Ba3ZnNb2O9 (P-3m1): calculated and measured properties

Density: calculated: r²SCAN 6.5 g/cm³; PBE0 6.54 g/cm³; r2SCANh 6.54 g/cm³ | experiment: 6.511 g/cm³ (1:2 ordered hexagonal perovskite, theoretical density from lattice parameters)
Highest zone-center phonon (calculated without LO-TO splitting): calculated: r²SCAN 785 cm⁻¹; r2SCANh 801 cm⁻¹ | experiment: 783.7 cm⁻¹ (powder, 295 K, Raman)